| Formula | Symmetry | System | Functional | Volume per atom [Å3/atom] | experimental value |
|---|---|---|---|---|---|
| MgBiSbSe₄ | C2/m | -1% [100] uniaxial strain | MACE-MPA-0+D3(BJ) (machine-learned potential) | 26.0 | - |
| fluorite-type LaH₂ | Fm3̄m | - | DFT (PBE) | 15.1 | volume 15.17 Å³/atom (diffraction) |
| ordered Mg₀.₃₇₅Zn₀.₆₂₅O | P3m1 | +1% [11̄00] uniaxial strain | rigid-ion Morse (force field) | 11.8 | - |
| KLiTa2O6 | R3 | at 3 GPa | DFT (PBE) | 12.3 | - |
| ordered PbS₀.₅Se₀.₅ | R3̄m | - | optB88-vdW | 29.1 | - |
| Cd₂SiMoO₇ | Cm | -1% [010] uniaxial strain | DFT (PBEsol) | 13.7 | - |
| GaScN2 | R-3m | - | DFT (r2SCAN) | 10.4 | - |
| elpasolite Cs₂LiYCl₆ | - | +2% [110] uniaxial strain | PET-MAD-S 1.6 (machine-learned potential) | 29.2 | unstrained Cs2LiYCl6 (Fm-3m): volume 28.82 Å³/atom (diffraction) |